First-principles data

According to PBEsol+DMFT, the (110) surface of LaTa2Fe3 in P4/mmm (8.6 Å film) has a calculated electronic band gap of 0.00 eV. According to DFT-r2SCAN, a Ge dopant on an As site (3-fold site) in As4Ca3Cu2Mn2 in #164 (1 in 12) has an electronic density of states near the Fermi level (within about 0.4 eV) of 0.126 states/eV per atom, a net μ_spin per cell of 0.006 μB and a maximum spin magnetic moment on a single atom of 4.161 μB. According to DFT-r2SCAN, Ag3Au2Ni4 in #12 has an average distance from Ag to its 12 nearest neighbors of 2.735 angstrom. According to r2SCAN+rVV10, GaPd2Sr2 in #71 has a calculated electronic band gap of 0.00 eV. According to HSEsol, the (100) surface plane of AgAl4Cu2 in #107 (6.9 Å film) (remark: doubtful: the cell's symmetry or starting geometry may have kept it from a lower structure) has a WF of 4.00 eV. At the DFT (LDA) level, neutral Sb on the Ga site (next to 1 In, 1 P and 2 Sb) in Ga3In3P4Sb2 in #1 (36-atom cell) shows an electronic density of states near the Fermi level (within about 0.4 eV) of 0.113 states/eV per atom. According to DFT-PBEsol, a Nb dopant on a Ta site in Hf3Mn4Ta in #123 (1 in 4) (remark: doubtful: two programs disagree under PBEsol) has an electronic density of states near the Fermi level (within about 0.4 eV) of 1.102 states/eV per atom, a net μ_spin per cell of 4.975 μB and a maximum spin magnetic moment on a single atom of 0.676 μB. According to DFT-HSE06, AlCa4Sn3 in #140 has an electronic density of states near the Fermi level (within about 0.4 eV) of 0.186 states/eV per atom. At the PBEsol+SOC level, a (111) slab of Pt (about 9 Å thick, with Co for the outermost Pt) shows a calculated electronic band gap of 0.00 eV. At the DFT-PBEsol level, Ni2RhV in #123 shows a C33 of 376.0 GPa, a C44 of 168.8 GPa, a Poisson's ratio (Voigt–Reuss–Hill average) of 0.284, a longitudinal sound velocity v_l (polycrystalline) of 6.639 km s⁻¹, a polycrystalline transverse sound velocity of 3.645 km s⁻¹ and an elastic Debye temperature θ_D of 533.6 K. According to DFT-HSE06, a neutral Pt vacancy (site 6 of 7) in Pt13Ni3 in Amm2 (32-atom cell) (remark: doubtful: the run may have ended in a false, metastable or unconverged electronic or spin state) has an electronic density of states near the Fermi level (within about 0.4 eV) of 0.561 states/eV per atom, an electron spin polarization in an energy window around E_F of -19.78 %, a net μ_spin per cell of 16.6 μB and a maximum spin magnetic moment on a single atom of 1.457 μB. At the PET-OMat-S (machine-learned potential) level, the (0001) surface plane of rhombohedral DyFO (12.6 Å film) shows a surface energy per unit area of 1.04 J m⁻². At the rVV10 level, a sheet of GeO in Pmn21 (1 layer) shows a cleavage energy of 0.40 J m⁻². At the DFT-r2SCAN level, Pb3PdSr in #42 shows a volume per atom of 29.3 Å³ per atom. At the DFT-PBEsol level, a Co dopant on a Pt site (site 1 of 4) in AgPt2 in #143 (1 in 24) shows a substitution energy E_sub of 0.54 eV. As measured, undoped Cu3O8V2 (P-1) has a band gap of 2.18 eV (powder, diffuse reflectance). According to DFT-HSE06, an Ir dopant on a vanadium site in alpha-Cu3O8V2 in #2 (1 in 4) (remark: doubtful) has a calculated largest eigenvalue gap in the neighborhood of the Fermi level of 1.821 eV, a calculated energy gap between occupied and unoccupied states of 1.821 eV, a net μ_spin per cell of 2 μB and a maximum spin magnetic moment on a single atom of 0.758 μB. According to DFT-r2SCAN, a Mg dopant on a Pd site (4-fold site) in Pd2Si in #157 (1 in 18) has a substitution energy E_sub of 1.07 eV. According to r2SCAN+SOC, the (110) surface plane of Ca2InPd in #123 (7.4 Å film) has a surface energy per unit area of 0.79 J m⁻². According to DFT-r2SCAN, a Nb dopant on a Pt site in PtS7Sn3Te in #160 (1 in 4) has a net μ_spin per cell of 1 μB and a maximum spin magnetic moment on a single atom of 0.556 μB. At the DFT-HSE06 level, AlBPSb in #156 shows a calculated electronic band gap of 1.28 eV. According to DFT-PBEsol, a neutral Au vacancy defect (next to 1 Au, 1 Cu and 6 Sn) in Au2CoCuSn4 in #156 (32-atom cell, from the pure elements) has a defect formation enthalpy ΔH_f of 0.79 eV. At the HSEsol level, NbPtS2Se2 in Pm shows a calculated electronic band gap of 0.00 eV. At the BEEF-vdW level, a C dopant on a B site (8-fold site) in B6CaW2 in #71 (1 in 18) shows an electronic density of states near the Fermi level (within about 0.4 eV) of 0.240 states/eV per atom. According to DFT-HSE06, an Y dopant on a Sc site in Ba3O9Sc2Zr in #164 (1 in 4) has an electronic density of states near the Fermi level (within about 0.4 eV) of 0.607 states/eV per atom.